cubic Ca3CdF8 (Pm-3m) was studied in a hybrid's calculation of manganese's light (HSE06 ΔSCF on r2SCAN+U's structure, scaled to measurement), where its energy of Mn²⁺'s emission equals 2.42 eV.
Within HSE06, monoclinic ZnScGaO4 (P2/m) is found to have a formation energy of -2.47 eV/atom.
tetragonal Ti29N31 (P4/mmm) was studied in r²SCAN, where its share of the equilibrium shape on its main form of face equals 58 %, its elongation of the equilibrium shape equals 1, its sphericity of the equilibrium shape equals 0.71 and its formation energy of a 5 nm particle equals -1.774 eV per atom.
Within r2SCAN+rVV10, trigonal Li2SrCdAs2 (P-3m1) is found to have a volume of 20.3 Å³/atom.
Within r2SCAN+rVV10, triclinic Cs2InBTe5 (P1) is found to have a formation energy of -0.61 eV/atom.
rhombohedral CsKSn2O3 (R-3m) was studied in HSE06, where its calculated least direct gap equals 1.49 eV and its calculated band gap with spin-orbit coupling equals 1.40 eV.
Within r²SCAN, orthorhombic Zr5Ir3Au7 (Cmcm) is found to have a density of 14.67 g/cm³, an energy above competing phases of 8 meV/atom, a cohesive energy of 5.63 eV/atom and a states at Fermi level of 0.31 per eV per atom.
Bi2O3 (P4/nmm) (orbitals: Bi O) was studied in the single-layer tool (HSE06, on r2SCAN+D4's structure), where its band gap of a free layer in HSE06 equals 1.32 eV.
a tetragonal BeZnGe2As4(114) slab (I-4) was studied in r²SCAN (remark: may be polar), where its surface energy equals 0.90 J/m2.
tetragonal Ba8Ag2SnTe5 (I4/mmm) was studied in r2SCAN+rVV10, where its shear modulus equals 14 GPa and its Young's modulus equals 37 GPa.
monoclinic Ba5Sn2O9 (C2/m) was studied in r²SCAN, where its formation energy equals -2.60 eV/atom.
tetragonal CaGdPt2 (P4/mmm) was studied in r²SCAN, where its bulk modulus equals 86 GPa.
Within r²SCAN, orthorhombic DyRuB2 (Pnma) is found to have a formation energy of -0.68 eV/atom.
A neutral vacant Ag site (Vac_Ag) in hexagonal Cs2Rb11Ag2P5 (P63/mmc) (Ag-rich) was studied in r2SCAN+rVV10, where its formation energy equals 1.21 eV.
Within r²SCAN, rhombohedral Ni2PtCu2Al5 (R-3m) is found to have an adsorption energy of H by r2SCAN of -0.15 eV, an adsorption energy of CH3 by r2SCAN of 0.83 eV and an adsorption energy of H less that of CH3 by r2SCAN of -0.98 eV.
monoclinic Zr14N19 (C2/m) was studied in r²SCAN, where its shear modulus equals 104 GPa and its Young's modulus equals 264 GPa.